r²SCAN+rVV10 run on Bi1 O8 V2 Y1(100) surface (space group I4̄m2), thickness t = 3.6 Å finished: EA = 3.74 eV
r2SCAN run on D022 Pd₃In, As dopant on an In site, 1 in every 8 substituted finished: cell parameter a = 4.138 Å, lattice constant c = 7.416 Å, average bond length at the dopant site (12 nearest neighbors) = 2.794 Å, atomic volume change ΔΩ/Ω_0 = -0.641 %
HSE06 run on sodium copper trifluoride (space group Pnma) finished: cell parameter a = 5.902 Å, unit cell dimension b = 7.472 Å, lattice constant c = 5.454 Å, ρ = 3.963 g/cm^3, mean nearest-neighbor separation = 1.984 Å, smallest interatomic separation = 1.881 Å
PBEsol run on In1 N1 O1 Zn1 (space group Pca2₁) finished: median optical transition energy = 3.580 eV
r²SCAN+D4 run on B4 C1 O4 (space group I4̄) finished: hole effective mass (harmonic mean over directions) = 1.684 mₑ
HSE06 run on Y2FeAl4Ge2 (space group I4/mmm), neutral Y vacancy, 36-atom cell finished: D(E) averaged from about 0.4 eV below to about 0.4 eV above E_F = 0.317 states/eV per atom
PBEsol run on half-Heusler VCoGe (remark: doubtful) finished: average high-frequency dielectric constant = 28.33, long-wavelength index of refraction (isotropic average) = 5.322
HSE06 run on In2 Ni6 Sb1 Sn1 (space group P6̄m2), Co dopant on a Ni site (next to 2 In, 6 Ni and 3 Sb), 1 in every 24 substituted finished: ΔE_sub = 1.10 eV
HISS run on Gd2 O1 S2(010) surface (space group P2₁/c), thickness t = 10.4 Å finished: theoretical bandgap = 3.41 eV
LDA run on palladium silicide (space group P31m), Cu dopant on a Pd site (4-fold site), 1 in every 18 substituted finished: D(E) averaged from about 0.4 eV below to about 0.4 eV above E_F = 0.187 states/eV per atom
r²SCAN+SOC run on IrSi (space group P21/c), (010) surface, 15.9 Å film finished: E_vac − E_F = 4.77 eV; vs lab value: IrSi (Pnma): work function 5.08 eV (photoemission in UHV)
PBEsol run on Co5 Mo1 Nb1 Pt1 (space group P1) finished: D(E) averaged from about 0.4 eV below to about 0.4 eV above E_F = 0.848 states/eV per atom, spin polarisation near the Fermi level = -8.79 %, max. atomic spin moment m_s = 0.530 μB
r²SCAN+D3(BJ)-ATM run on delafossite copper aluminum oxide (space group R3̄m), Ge dopant on a Cu site, 1 in every 7 substituted finished: ΔE_sub = 1.22 eV
rVV10 run on Co2Se2BrCl (space group P-1) (remark: doubtful: it relaxed to a cell whose proportions differ from the given one's by over 8%) finished: average volume per atom = 20.2 Å^3/atom
HISS+SOC run on double perovskite barium calcium tungstate(110) surface (space group Fm3̄m), thickness t = 8.9 Å (remark: doubtful: it includes the strain energy of another functional's geometry) finished: specific surface energy = 1.09 J m⁻²
PBEsol run on K2NaCoN6O12 (space group Fm-3), neutral O vacancy, 44-atom cell, from the pure elements finished: formation energy = 2.14 eV
SG4 run on As3 Ba3 In2 P1 (space group Cm) (remark: doubtful: it includes the strain energy of another functional's geometry) finished: E_mix (ref. Ba₃In₂As₄ and Ba₃In₂P₄, both C2/m) = 12.83 meV per atom
vdW-DF2 run on Al1 Mg3 Sc4(110) surface (space group P4/mmm), thickness t = 4.9 Å (remark: doubtful) finished: D(E) averaged from about 0.2 eV below to about 0.2 eV above E_F = 1.493 states/eV per atom
LDA run on N3 Sc1 W1(001) surface (space group P2₁/m), thickness t = 7.5 Å finished: ionization energy = 5.73 eV
PBEsol+DMFT run on As2 Ba1 Cr1 Cu1 (space group I4̄m2), neutral Cr on the Cu site, 25-atom supercell finished: largest paramagnetic-state d-shell local moment at long times = 3.321 μB, maximum instantaneous local moment of a d shell = 3.626 μB
HSE12 run on Hf3 S5 Te1 (space group P31m), two-dimensional (2D) nanosheet, 2-layer finished: theoretical bandgap = 1.79 eV
PBEsol+DMFT run on Mn1 N3 Sr3 (space group P6₃/m) finished: largest paramagnetic-state d-shell local moment at long times = 1.784 μB, maximum instantaneous local moment of a d shell = 2.332 μB
r²SCAN+D3(BJ)-ATM run on As1 In3 S1 Se2 (space group Pmn2₁) finished: hole effective mass (harmonic mean over directions) = 1.171 mₑ
PBEsol run on pentavanadium octasulfide (space group C2/m), Ru dopant on a vanadium site (site 1 of 3), 1 in every 10 substituted finished: cell parameter a = 11.14 Å, unit cell dimension b = 6.518 Å, lattice constant c = 7.710 Å, average bond length at the dopant site (6 nearest neighbors) = 2.356 Å, atomic volume change ΔΩ/Ω_0 = -0.692 %
r2SCAN run on vacancy-ordered double perovskite rubidium hexachlorostannate (space group Fm3̄m), Ba dopant on a Rb site, 1 in every 8 substituted (remark: doubtful: it includes the strain energy of another functional's geometry) finished: ΔE_sub = -1.43 eV
r²SCAN+D3(BJ) run on Bi1 Sb1 Se2 Te1 (space group R3m), Ti dopant on a Sb site, dopant: Ti, 25% finished: theoretical widest gap in the density of states around E_F = 0.557 eV, theoretical highest occupied to lowest unoccupied eigenvalue gap = 0.000 eV; vs lab value: undoped Bi1 Sb1 Se2 Te1 (alloy, R-3m): band gap 0.26 eV (5 K, onset of infrared transmittance)
r2SCAN run on Ga2 Hf1 Pt4 Y1(112̄0) surface (space group P6̄m2), thickness t = 10.7 Å finished: D(E) averaged from about 0.2 eV below to about 0.2 eV above E_F = 0.562 states/eV per atom
PBEsol run on As3 Se1 Te4 Y8 (space group R3̄m), neutral native Y interstitial, 32-atom supercell finished: D(E) averaged from about 0.4 eV below to about 0.4 eV above E_F = 0.468 states/eV per atom
r2SCAN run on Hf1 S1 Se3 Sn1, neutral Se vacancy (site 2 of 3) in a sheet, 24-atom cell, μ_i = μ_i(pure element) finished: formation energy = 1.18 eV
PET-OMat-S (machine-learned potential) run on Ge2 La1 Mg1 Rh1 (space group I4̄m2) finished: average volume per atom = 20.1 Å^3/atom
HSE06 run on Ni5Ge (space group C2/m), (100) surface, 3.7 Å film (remark: doubtful: the run may have ended in a false, metastable or unconverged electronic or spin state) finished: D(E) averaged from about 0.2 eV below to about 0.2 eV above E_F = 0.221 states/eV per atom, spin polarisation near the Fermi level = 38.51 %, max. atomic spin moment m_s = 0.858 μB
TASK run on Cd1 Cl6 Sb1 Tl1(112̄0) surface (space group P312), thickness t = 3.4 Å finished: EA = 3.83 eV